DFT-PBEsol predicts that trigonal Ba₂CaBi₂ intermetallic (P-3m1) has a bulk modulus of 27 GPa.
mBJ gives rhombohedral potassium thallium lead chloride KTlPb₂Cl₆ (R3) ((10-10) biaxial strain, ε = +2%) a calculated direct band gap of 4.024 eV.
DFT-HSE06 gives CoCu7 (Fm-3m) (remark: not the ground state; doubtful) a lowest Γ-point phonon frequency excluding acoustic modes (imaginary reported as negative) of 107.5 cm-1.
PBEsol+DMFT gives rhombohedral titanium niobium tantalum carbide TiNb₂TaC₃ (R3m) a max. long-lived d moment (PM state) of 0.149 μ_B, a max. instantaneous d moment of 1.703 μ_B and a quasiparticle mass renormalization of 1.105.
DFT-r2SCAN gives Ta4HfNb3C4 (P1) an atomic volume of 14.2 A^3/atom.
PET-OMAD-S (machine-learned potential) gives orthorhombic titanium niobium tungsten nitride TiNbW₂N₄ (Amm2) a bulk modulus of 321 GPa.
HISS+SOC predicts that Sr2CuInO3S (P4/nmm) has a calculated bandgap of 2.75 eV. When it is measured, the band gap is 2.29 eV (powder, diffuse reflectance).
DFT-HSE06 gives monoclinic CaIn₄Bi₂ intermetallic (C2/m) an E_f of -0.20 eV atom⁻¹.
optB88-vdW gives YSc2InN4 (I-4m2) an electron effective mass m* of 0.31 m_0.
SevenNet-l3i5 (machine-learned potential) gives CoPt2Ni2 (I4mm) a bulk modulus of 217 GPa.
DFT-r2SCAN gives orthorhombic molybdenum tin phosphide Mo₂SnP (Pmn2₁) (lattice parameters set to Mo₂AsP values) a mean distance to the closest neighbouring atom of 2.470 Å and a Sn-site bond length averaged over the 8 nearest neighbours of 2.717 Å.
DD-RSH-CAM predicts that 3R-tungsten(IV) sulfide has a calculated bandgap of 1.78 eV. In experiments on it, the optical gap is 2.07 eV (3R).
PET-OMAD-S (machine-learned potential) predicts that SrAuCuSi2 (I-4m2) (-1.6% uniaxial strain along [001]) has a lowest Γ-point phonon frequency excluding acoustic modes (imaginary reported as negative) of 65.30 cm-1.
EAM (force field) predicts that orthorhombic PdPt₃Ag₄ intermetallic (C222) has a bulk modulus of 189 GPa.
MS0 predicts that AlCd (P-6m2) (3 + 3 superlattice) has a calculated bandgap of 0.00 eV.
PBEsol+D3(BJ) predicts that rutile germanium oxide (P4₂/mnm) (ε_[001] = +1.6%, uniaxial) has an atomic volume of 9.4 A^3/atom. Measurements on unstrained GeO2 (P42/mnm) find a volume of 9.21 Å³/atom (diffraction).
DFT-HSE06 gives hexagonal titanium cobalt germanide TiCoGe (P6₃/mmc) (lattice parameters set to MnCoGe values) a net magnetic moment μ of 0.50 Bohr magnetons per atom.
DFT-PBEsol predicts that RbNa2YCl6 (R3) (remark: without LO-TO splitting) has a highest optical phonon frequency at Γ of 263 cm-1.
DFT-PBEsol gives cubic NbIr₃ intermetallic (Pm-3m) (ε_[110] = +2%, uniaxial) a lowest Γ-point phonon frequency excluding acoustic modes (imaginary reported as negative) of 125.8 cm-1.
PET-MAD-S 1.6 (machine-learned potential) gives rhombohedral scandium indium nitride Sc₅In₃N₈ (R-3m) a Hill-averaged shear modulus GH of 125.4 GPa, a VRH Young's modulus of 309.2 GPa, an elastic constant C11 of 391.9 GPa, an elastic constant C12 of 103.6 GPa, an elastic constant C13 of 89.67 GPa and an elastic constant C33 of 389.3 GPa.
DFT-PBEsol gives trigonal RbGeSbBr₆ (P312) (ε_[0001] = +1%, uniaxial) a calculated direct band gap of 2.631 eV.
DFT-r2SCAN gives LiFeO3 (R-3) (remark: without LO-TO splitting) a highest optical phonon frequency at Γ of 665 cm-1.
PBEsol+DMFT gives tetragonal PdNi₂Ga intermetallic (P4/mmm) (lattice parameters set to PdNi₂Al values) a calculated bandgap of 0.00 eV.
mTASK predicts that SnSbSe3 (R-3) (remark: doubtful: the gap is so narrow that the bands may be inverted) has a harmonic average of the effective mass of holes over crystal directions of 0.181 m_0.
DFT-HSE06 gives PdGe (P213) (remark: doubtful: the average over energy may be far from the value at the Fermi level itself, and can even change the other way) a DOS within ~0.2 eV of EF of 0.225 states/eV per atom.
DFT-HSE06 predicts that monoclinic In₂C₃N₆ (C2/m) (ε_[100] = +1.5%, uniaxial) has a lowest Γ-point phonon frequency excluding acoustic modes (imaginary reported as negative) of -45.12 cm-1.
TM gives cubic potassium thallium zinc fluoride KTlZn₂F₆ (Fm-3m) an atomic volume of 13.7 A^3/atom.
HISS gives tetragonal NbW₃ intermetallic (P4/mmm) an atomic volume of 16.1 A^3/atom.
HSE12 gives hexagonal RhPd intermetallic (P-6m2) a calculated bandgap of 0.00 eV.
r2SCAN+D3(BJ) gives CaLaAsS (R3m) (remark: without LO-TO splitting) a highest optical phonon frequency at Γ of 223 cm-1.
SCAN+rVV10 predicts that rhombohedral scandium aluminum nitride ScAlN₂ (R-3m) has a calculated direct band gap of 2.986 eV.
DFT-PBEsol predicts that BaTiN2 (P4/nmm) has a Hill-averaged shear modulus GH of 48.31 GPa, a VRH Young's modulus of 127.0 GPa, an elastic constant C11 of 195.1 GPa, an elastic constant C12 of 142.5 GPa and an elastic constant C13 of 65.43 GPa.